Calculated properties

crystal  space group  system  theory  remark  result  experiment
strontium vanadium oxide SrVO₃  P2₁/m  -  AM05+U  -  max. atomic spin moment m_s 1.035 μ_B  -
bismuth thallium fluoride BiTlF₆  Fm3̄m  +1.2% [001] uniaxial strain  DFT (PBEsol)  -  strain-induced change in total energy 1.651 meV atom⁻¹; tension-positive uniaxial stress 2.024 GPa  -
Fe-Ni compound Fe₇Ni  P2/m  -  BEEF-vdW  -  electronic DOS in a window of about ±0.2 eV centered on the Fermi energy 0.897 states/eV per atom; electron spin polarization in an energy window around E_F -0.16 %; max. atomic spin moment m_s 2.468 μ_B  -
palladium lead phosphide Pd₇PbP₂  I4/mmm  under biaxial strain of -2.4% in the (001) plane  DFT (r2SCAN)  -  mean atomic volume 15.6 A^3/atom  -
lead hafnium selenide Pb₂HfSe₄  I4/mmm  -  SCAN  doubtful: it includes the strain energy of another functional's geometry  formation energy from the elements -0.70 eV/atom  -
vanadium boride V₃B₄  Immm  under 2 GPa  r2SCAN-L  -  mean atomic volume 8.4 A^3/atom  V3B4 (Immm) at ambient pressure: volume = 8.62 Å³/atom (295 K, diffraction)
yttrium scandium aluminum nitride YScAl₂N₄  I4̄m2  -  DFT (PBEsol)  -  formation energy from the elements -1.45 eV/atom  -
molybdenum rhenium sulfide MoReS₄  P3̄m1  under 0.5 GPa  r2SCAN+D3(BJ)  -  a-axis length 3.182 Å; cell parameter along the c axis 24.07 Å; density 6.460 g/cm^3; average nearest-neighbour interatomic distance 2.393 Å; smallest first-neighbour distance of rhenium 2.376 Å; largest Re–ligand distance in the first coordination shell 2.394 Å  -
C₂Nb₂SiTa₂  R3m  +2.4% biaxial strain parallel to (0001), zero out-of-plane strain  DFT (r2SCAN)  -  average nearest-neighbour interatomic distance 2.292 Å; smallest first-neighbour distance of carbon 2.194 Å; largest C–ligand distance in the first coordination shell 2.225 Å  -
iron silicide Fe₅Si  P6̄2m  +1% biaxial strain parallel to (0001), zero out-of-plane strain  BLYP  -  magnetic moment per atom 1.96 Bohr magnetons per atom  -
gallium aluminum oxide GaAlO₃  R3m  -  MACE-MPA-0 (machine-learned potential)  -  shear modulus (VRH average) 97.38 GPa; Young's modulus E in the Hill approximation 251.8 GPa; elastic constant C11 342.0 GPa; elastic constant C12 193.6 GPa; elastic constant C13 104.7 GPa; elastic constant C33 341.0 GPa  -
hexagonal Li₃Sb  -  under biaxial strain of +3.6% in the (0001) plane  rSCAN  -  mean atomic volume 21.3 A^3/atom  unstrained Li3Sb (P63/mmc): volume = 19.88 Å³/atom (diffraction)
ordered Si₀.₅Sn₀.₅  P6₃mc  under biaxial strain of +3% in the (0001) plane  PET-OMAD-S (machine-learned potential)  -  min. optical phonon freq. at Γ (imag. as negative) 49.71 cm^-1  -
francium chromium telluride FrCrTe₂  R3̄m  -  hybrid DFT (HSE06)  -  formation energy from the elements -0.74 eV/atom  -
BeZn3Te3S  R3m  -  DFT (PBEsol)  -  m_e* 0.24 m₀  -
Mg2Pd  Fm-3m  -  DFT (PBEsol)  -  elastic constant C44 16.60 GPa; ν_VRH 0.352; longitudinal sound velocity v_l (polycrystalline) 4.593 km s⁻¹; transverse sound velocity v_t of the polycrystalline aggregate 2.197 km s⁻¹; Debye temperature derived from elastic moduli 269.5 K  -
Ca-Au-Zn-Ga compound CaAuZn₂Ga  I4mm  -  rev-vdW-DF2  -  electronic DOS in a window of about ±0.2 eV centered on the Fermi energy 0.457 states/eV per atom  -
mercury sulfide HgS  I4̄m2  -  DFT (r2SCAN)  -  elastic constant C44 22.68 GPa; ν_VRH 0.385; longitudinal sound velocity v_l (polycrystalline) 3.249 km s⁻¹; transverse sound velocity v_t of the polycrystalline aggregate 1.406 km s⁻¹; Debye temperature derived from elastic moduli 159.3 K  HgS (cinnabar, P3121): longitudinal speed of sound = 2.4 km/s, transverse speed of sound = 1.27 km/s; HgS (phase not stated): Debye temperature = 152 K (calorimetric, extrapolated to 0 K)
lead cadmium tin selenide Pb₆CdSnSe₈  P2/m  -  hybrid DFT (HSE06)  -  calculated direct gap E_g,dir 0.502 eV  -
BrPbSbSr  R3m  -  hybrid DFT (HSE06)  -  calculated direct gap E_g,dir 1.634 eV; median optical excitation energy 3.973 eV  -
Zr-Ta-Sn compound Zr₃TaSn₂  P3̄m1  -  PET-OMAD-S (machine-learned potential)  -  mean atomic volume 20.6 A^3/atom  -
Al2Co3  R-3m  -  DFT (PBEsol)  -  mean atomic volume 11.4 A^3/atom  -
Ni-Ag-Al compound Ni₆AgAl₂  Fmmm  constrained to the Pd₆AgAl₂ lattice  DFT (PBEsol)  -  electronic DOS in a window of about ±0.2 eV centered on the Fermi energy 1.190 states/eV per atom  -
Ru-Rh-Ni-Al compound Ru₄Rh₂NiAl₇  C2/m  -  PET-OMat-S (machine-learned potential)  -  formation energy from the elements -0.82 eV/atom  -